DFT results

When V_Mn (q = 0) in cubic perovskite barium manganese trioxide (40-atom cell, μ_i = μ_i(pure element)) is calculated with r2SCAN (remark: doubtful: it includes the strain energy of another functional's geometry), the defect formation enthalpy ΔH_f is 9.03 eV.

We ran PBE+D3(BJ) on a 2D sheet of β-vanadia (2-layer-thick film) and found that its valence band maximum below the vacuum level is 8.79 eV.

We ran optB88-vdW on vacancy-ordered double perovskite cesium hexachlorohafnate (remark: doubtful: it includes the strain energy of another functional's geometry) and found that its ΔE_f is -2.35 eV/atom.

When the (010) surface of Sn2PbSi (P21/m) (6.7 Å film) is calculated with r2SCAN, the E_surf is 0.65 J m-2.

When WTa (Cmmm) is calculated with PBEsol, the volume is 16.5 Å³/atom.

When Vac_Co (q = 0) in V₃Co (#223) (calculated in a cell of 32 atoms) is calculated with PBEsol, the mean outward displacement of first-shell atoms from the defect site is 0.012 Å and the greatest distance moved by any host atom is 0.015 Å.

When a sheet of WTe2 (Pmn21) (3 layers) is calculated with PBE+D3(BJ), the workfunction is 4.34 eV. As measured, WTe2 (Pmn21) has a work function of 4.9 eV ((001) face, laser ARPES).

When Cs₅AgSeS₂ (#8) is calculated with PBE, the hole effective mass (harmonic mean over directions) is 2.588 m_e and the ΔE_mix vs. P31m Cs₅AgSe₃ and P31m Cs₅AgS₃ is -0.940 meV/atom.